Simulation summary

compound; space group; case; expt.; method; remark; result
tetragonal B2NP; No. 122; -; -; PBEsol on HSE06 bands with spin–orbit coupling; -; "directionally averaged electron mobility at room temperature 721.0 cm²/Vs; mobility of electrons within the basal plane at room temperature 1013 cm²/Vs; average electron mobility in the strained plane at room temperature 575.1 cm²/Vs; out-of-plane electron mobility at room temperature under in-plane strain 1013 cm²/Vs; basal-plane hole mobility at room temperature 108.0 cm²/Vs; hole mobility at room temperature averaged over directions in the strained plane 105.6 cm²/Vs"
tetragonal GaAl2As3; No. 119; -; -; PET-OMAD-S (machine-learned potential); -; B0 66 GPa
stishovite (SiO2); -; -; optical gap 8.75 eV (single crystal, 290 K, optical absorption threshold); PBEsol0; -; calculated Eg 8.38 eV
cubic CdS; No. 216; under biaxial strain of +2.4% in the (001) plane; unstrained CdS (F-43m): band gap 2.5 eV; GW (G0W0@PBE); -; calculated Eg 1.78 eV
zinc-blende AlAs; -; under 2 GPa pressure; -; PBE+D3; -; directionally averaged hole effective mass (harmonic mean) 0.245 m_e
tetragonal Ru2RhPt; No. 139; -; -; DFT (PBEsol); -; Debye temperature (elastic) 493.5 K
hexagonal CrSi2; -; -; a = 4.431, c = 6.364 Å (single crystal, XRD), density 4910 kg/m³ (C40); DFT (PBEsol); -; "cell parameter a 4.367 Å; c-axis lattice parameter 6.316 Å; mass density 5.166 g/cc; nearest-neighbor distance averaged over all atoms 2.453 Å"
rhombohedral KLaTe2; No. 166; -; -; HSE06@PBE; -; calculated Eg 2.17 eV
tetragonal KMgBi; No. 129; -; thermal conductivity 0.929 W/(m K) (single crystal, along c, 300 K, steady-state heater and sink), thermal conductivity 3.4 W/(m K) (single crystal, in the basal plane, 300 K, steady-state heater and sink); PET-MAD-S 1.6 (machine-learned potential); -; "orientation-averaged phonon thermal conductivity at room temperature 2.966 W/(m K); lattice thermal conductivity perpendicular to the c axis at room temperature 3.916 W/(m K); lattice thermal conductivity parallel to c (300 K) 1.067 W/(m K); isotropic average of the lattice thermal conductivity tensor at room temperature in the absence of isotopic disorder 3.003 W/(m K)"
ζ′-Au5Sn; -; -; formation enthalpy -34.8 kJ/mol (ζ′, hcp); vdW-DF-cx; -; formation enthalpy -0.05 eV per atom
fluorite-type SrCl2; Fm-3m; +1% biaxial strain in the (001) plane; -; PBE+D3(BJ); without LO-TO splitting; top zone-centre optical mode 184 cm^-1
B11 TiAg; P4/nmm; -; a = 4.11 Å (tP4); DFT (PBEsol); -; "mass density 7.780 g/cc; nearest-neighbor distance averaged over all atoms 2.822 Å; cell parameter a 2.876 Å; c-axis lattice parameter 8.039 Å; average of the 12 shortest interatomic distances from the Ag site 2.884 Å"
hcp Mg; P63/mmc; -; Poisson's ratio 0.277 (hcp (A3)), longitudinal speed of sound 5790 m/s (ultrasonic), transverse speed of sound 3 km/s, Debye temperature 400 K (hcp); DFT (PBEsol); doubtful; "VRH Poisson's ratio 0.265; speed of sound (longitudinal, polycrystalline) 6.068 km s⁻¹; transverse elastic wave velocity in the polycrystal 3.431 km s⁻¹; Debye temperature (elastic) 402.4 K"
rutile-type IrO2; -; under biaxial strain of -2.4% in the (001) plane; unstrained IrO2 (P42/mnm): volume 10.68 Å³/atom (diffraction); BLYP; -; V/N 11.0 Å³ per atom
defect chalcopyrite CdIn2Te4; I-4; -; volume 34.10 Å³/atom (diffraction); PET-OMAD-S (machine-learned potential); -; V/N 34.4 Å³ per atom
tetragonal In; No. 139; -; -; DFT (PBE); -; "ab-plane ρ × λ 6.631 10⁻¹⁶ Ω m²; ρλ product along [001] 7.580 10⁻¹⁶ Ω m²"